Calculated properties

HSE06@PBE predicts that a 2D sheet of GaSe has a conduction band minimum below the vacuum level of 3.69 eV.

LDA gives monoclinic HfO8Sn3 (space group P2/m) (remark: doubtful: it includes the strain energy of another functional's geometry) a ΔEf of -2.48 eV atom⁻¹.

GGA-PBEsol predicts that HfZr (space group R-3m) has a density of states within about 0.2 eV of the Fermi energy of 1.439 states/eV per atom and a mean Fermi speed of 4.734 10⁵ m/s.

LDA predicts that rhombohedral BiSbSe2Te (space group R3m) has a volume of 28.2 Å³/atom.

LDA+U gives the (100) face of Th2S3-type O3Ti2 (3.9 Å thin film) (remark: doubtful: it includes the strain energy of another functional's geometry) a specific surface energy of 1.80 J m-2.

PET-OMat-S+D3(BJ) (machine-learned potential) predicts that CdZnS2 (space group P-4m2) has a volume of 22.2 Å³/atom.

rVV10 gives orthorhombic GeS (space group Pnma) (remark: doubtful) a hole eff. mass (directional harmonic avg.) of 0.505 m_0. In experiments on it, the hole mass is 2.44 m_e (orthorhombic layered, along c, 77 K, ARPES).

GGA-PBEsol gives monoclinic Co3Fe (space group P2/m) a lattice constant a of 4.251 angstrom, a b of 2.473 angstrom, a c-axis lattice parameter of 8.204 angstrom, a theoretical density of 9.116 g/cc, a mean nearest-neighbour (NN) spacing of 2.439 angstrom and an angle between the a and c axes of the conventional cell of 100.7 °.

LDA predicts that a neutral As-on-Ga antisite in GaAl2P2As (space group P3m1) (24-atom cell, from the pure elements) (remark: doubtful: it includes the strain energy of another functional's geometry) has a formation enthalpy of 2.02 eV.

HSE06@PBE predicts that the (10-10) face of 4H-CSi (8.0 Å film with H-terminated surfaces) has a calculated Eg (direct) of 3.772 eV. When bulk CSi (3C, F-43m) is measured, the smallest direct gap is 6.0 eV (298 K).

LDA predicts that orthorhombic Cs2Pt3Se4 (space group Fmmm) has a ΔEf of -0.70 eV atom⁻¹.

GGA-PBEsol predicts that the (11-20) face of hexagonal CuNi (space group P-6m2) (3.7 Å thin film) has a work function Φ of 4.65 eV.

r²SCAN gives neutral V_Fe in chromite (Cr2FeO4) (28-atom host supercell) (remark: doubtful) a density of states within about 0.4 eV of the Fermi energy of 0.179 states/eV per atom and a spin polarisation near the Fermi level of 100 %.

GGA-PBE predicts that the (11-20) face of trigonal C2Si (space group P3m1) (5.9 Å thin film) has a mean nearest-neighbour (NN) spacing of 1.626 angstrom, a film thickness (nucleus to nucleus) of 4.978 angstrom and a min. internuclear distance of 1.406 angstrom.

GGA-PBEsol gives hexagonal AlGaIn2P4Sn8 (space group P-6m2) (remark: doubtful: the cell and its end members may not have kept one structure) an excess enthalpy over a mechanical mixture of P-6m2 InAlSn4P2 and P-6m2 InGaSn4P2 of 0.260 meV atom⁻¹.

PBE0@PBE predicts that a 2D sheet of monoclinic Ge2SeTe (space group P21/m) (2-layer-thick film) (remark: doubtful: the cells may differ in a second way, such as a distortion that only some of them made, so their differences needn't come from the stated change) has a calculated band-gap energy of 1.28 eV.